Computed values

A sheet of TiZrBi2Br2 was studied in MS2 (remark: doubtful: it includes the strain energy of another functional's geometry), where its heat of formation equals -0.58 eV/atom.

Within PBEsol, NaLiCu2S2 (Immm, orthorhombic) is found to have a heat of formation of -0.61 eV/atom.

Cr2AlNbSe6 (R3, rhombohedral) (under biaxial strain of +1.5% in the (0001) plane) was studied in HSE06, where its computed E_gap equals 0.00 eV.

CaBr2 (Pnnm, orthorhombic) (using the CaCl2 cell parameters) was studied in LDA, where its hole effective mass (harmonic mean over directions) equals 0.645 m₀.

Sb4TeSe (P-3m1, trigonal) (+2.25% strain applied along the [0001] axis) was studied in PBEsol, where its strain energy Es equals 1.418 meV atom⁻¹ and its uniaxial stress σ (positive in tension) equals 0.835 GPa.

As measured, Cs2GeCl6 (Fm-3m) has a volume of 29.56 Å³/atom (diffraction). vacancy-ordered double perovskite Cs2GeCl6 (Fm-3m) was studied in MACE-MPA-0+D3(BJ) (machine-learned potential), where its V/N equals 30.4 A^3/atom.

Within PBEsol+D3(BJ), beta-MgCl2 (P-3m1) (+0.5% biaxial strain in the (0001) plane) is found to have an average electron effective mass of 0.36 m₀.

Mg4Zn3O7 (C2/m, monoclinic) (ordered C2/m structure with 48% unlike-atom pairs) was studied in PBE+D3, where its computed E_gap equals 2.53 eV.

WMoTe4 (P-6m2, hexagonal) was studied in LDA (remark: doubtful), where its hole effective mass (harmonic mean over directions) equals 0.551 m₀.

Measurements on unstrained RbCl (Fm-3m) find a volume of 35.60 Å³/atom (diffraction). B2 RbCl (under biaxial strain of -1.2% in the (110) plane) was studied in rSCAN, where its V/N equals 29.5 A^3/atom.

In the lab, YTaO4 (P2/c) shows a volume of 12.25 Å³/atom (diffraction). Within MACE-MPA-0 (machine-learned potential), M'-YTaO4 (starting from a monoclinic Pc cell) is found to have a V/N of 12.7 A^3/atom.

In the lab, CdSnO3 (perovskite type, Pnma) shows a density of 7.615 g/cm³ (X-ray cell volume). CdSnO3 (C2/m, monoclinic) was studied in PBE, where its length of lattice vector a equals 12.58 Å, its length of lattice vector b equals 3.315 Å, its unit-cell parameter c equals 6.879 Å, its ρ_calc equals 6.580 g cm⁻³, its mean NN distance equals 2.097 Å and its conventional unit-cell parameter β equals 100.9 °.

WNb3Se7Te (P3m1, trigonal) (under biaxial strain of +0.75% in the (0001) plane) was studied in r2SCAN+D3(BJ), where its out-of-plane strain ε⊥ for the (0001) orientation equals -0.265 %.

NiBr2 (P-3m1, trigonal) (under 3 GPa pressure) was studied in HSE06, where its net spin moment equals 0.67 μB/atom.

Pt5RuGe2Si (Pm, monoclinic) (+2% biaxial (100) strain at constant perpendicular cell length) was studied in PBE, where its density of electronic states g(E) within roughly 0.2 eV on either side of the Fermi level equals 0.521 states/eV per atom, its strain energy Es equals 11.83 meV atom⁻¹ and its ⟨σ∥⟩ (tension positive) equals 6.518 GPa.

InB2P3 (R3, rhombohedral) (under biaxial strain of -1% in the (11-20) plane) was studied in PBE, where its hole effective mass (harmonic mean over directions) equals 0.339 m₀, its strain energy Es equals 2.274 meV atom⁻¹ and its ⟨σ∥⟩ (tension positive) equals -2.127 GPa.

NbNiAl2 (I-4m2, tetragonal) (shear strain of +4.5% between the [110] and [001] directions) was studied in MACE-MPA-0 (machine-learned potential), where its strain energy Es equals 4.575 meV atom⁻¹ and its τ_shear equals 2.213 GPa.

Ni4OF6 (P63mc, hexagonal) was studied in PBE+U, where its length of lattice vector a equals 7.123 Å and its unit-cell parameter c equals 5.354 Å.

beta′-MgAg was studied in PBEsol (remark: without LO-TO splitting), where its top zone-centre optical mode equals 210 cm^-1.

Ti3Sn (Cmcm, orthorhombic) (+2% [010] uniaxial strain, lateral dimensions fixed) was studied in LAK, where its density of electronic states g(E) within roughly 0.2 eV on either side of the Fermi level equals 0.821 states/eV per atom.

Within MACE-MPA-0 (machine-learned potential), CoAg (R-3m, rhombohedral) (+1.5% strain applied along the [0001] axis) is found to have a V/N of 14.8 A^3/atom.

A sheet of Ga6TeSe2S3 (+1.6% uniaxial strain along a shortest lattice vector, other dimensions held) was studied in r2SCAN+D3(BJ) (remark: doubtful), where its electron affinity χ equals 4.09 eV.

HfPtSe4 (C2/m, monoclinic) (under biaxial strain of +1.2% in the (100) plane) was studied in PBE+D3(BJ), where its V/N equals 23.0 A^3/atom.

YScSi2O7 (C2, monoclinic) (under biaxial strain of -1% in the (001) plane) was studied in PBE, where its V/N equals 12.4 A^3/atom.

Within HSE06, LaBiAl2O6 (R32, rhombohedral) is found to have a computed E_gap of 3.88 eV.

Ga2Cu (P4/mmm, tetragonal) was studied in PBEsol, where its density of electronic states g(E) within roughly 0.2 eV on either side of the Fermi level equals 0.351 states/eV per atom and its mean Fermi speed equals 10.70 10⁵ m/s.

Within PBEsol, SrCaGa2H2F8 (I4/mmm, tetragonal) (under biaxial strain of -2% in the (100) plane) is found to have a ⟨σ∥⟩ (tension positive) of -3.821 GPa.

L12 Ni3Ge was studied in r2SCAN+rVV10, where its V/N equals 10.9 A^3/atom.

SrAuAs (P63/mmc, hexagonal) (+3% biaxial (10-10) strain at constant perpendicular cell length) was studied in r²SCAN, where its strain energy Es equals 18.21 meV atom⁻¹ and its ⟨σ∥⟩ (tension positive) equals 3.653 GPa.

In3Ga4As7 (R3m, rhombohedral) was studied in PET-OMAD-S (machine-learned potential), where its compression modulus equals 58 GPa.

Mo4SSe7 (Pm, monoclinic) (+2% strain applied along the [100] axis) was studied in r2SCAN+D3(BJ), where its V/N equals 20.4 A^3/atom.

Within r²SCAN, Sn3GeSe8 (P2/m, monoclinic) is found to have a hole effective mass (harmonic mean over directions) of 0.599 m₀.